Simulation summary

DFT (r2SCAN) gives K3Co2F9 in P-3m1 a calculated energy band gap of 1.1 eV. DFT (PBE) predicts that ReB in Cmcm has a volumetric mass density of 16.02 g/cm^3, an energy relative to competing phases of 264 meV/atom, a cohesive energy of 7.12 eV per atom and an electronic density of states at the Fermi level N(EF) of 0.49 per eV per atom. DFT (r2SCAN) predicts that AgCu₃ZrTe₄ in P4̄3m, no. 215 has a magnetic moment per atom of 0.0 Bohr magnetons per atom. DFT (r2SCAN) predicts that Mg₃PtAu₂Al₃ in P6̄2m, no. 189 has a compression modulus of 91 GPa. DFT (r2SCAN) gives RbOH in P4/nmm, no. 129 a magnetic moment per atom of 0.0 Bohr magnetons per atom. hybrid DFT (HSE06) gives ZrTi₂N₃I₃ in Pmmn, no. 59 a calculated energy band gap of 1.1 eV. r²SCAN+U gives FeO in I4̄m2, no. 119 a volume per atom of 12 A^3/atom. When FeO (R-3m) is measured, the volume is 10.07 Å³/atom (8 K, diffraction). DFT (r2SCAN) predicts that La2FeReN5 in P4/mmm has a compression modulus of 224 GPa. DFT (r2SCAN) predicts that Lu₂MgBi₃ in P6₃/mcm, no. 193 has a volume per atom of 30 A^3/atom. r²SCAN+rVV10 gives Tl₅YS₄ in P2/m, no. 10 a compression modulus of 32 GPa. DFT (r2SCAN) predicts that orthorhombic KCdF₃ in Pnma, no. 62 has a magnetic moment per atom of 0.0 Bohr magnetons per atom. r²SCAN+rVV10 predicts that InI₃ in Pmmn, no. 59 has a magnetic moment per atom of 0.0 Bohr magnetons per atom. DFT (r2SCAN) gives LiCaAg₂P₂ in P3̄m1, no. 164 a volumetric mass density of 4.97 g/cm^3, a cohesive energy of 3.26 eV per atom and an electronic density of states at the Fermi level N(EF) of 0.455 per eV per atom. DFT (r2SCAN) gives Na₂Ta₆B₃S₆ in P3̄1m, no. 162 an E_form of -1.2 eV per atom. hybrid DFT (HSE06) gives Li₂BaAg₂S₃ in P4̄m2, no. 115 a volume per atom of 20 A^3/atom. HISS predicts that RhTe₆Cl₃ in R3̄c, no. 167 has a calculated Eg (HISS) of 1.92 eV and a calculated HISS minimum direct gap minus fundamental gap of 0.11 eV.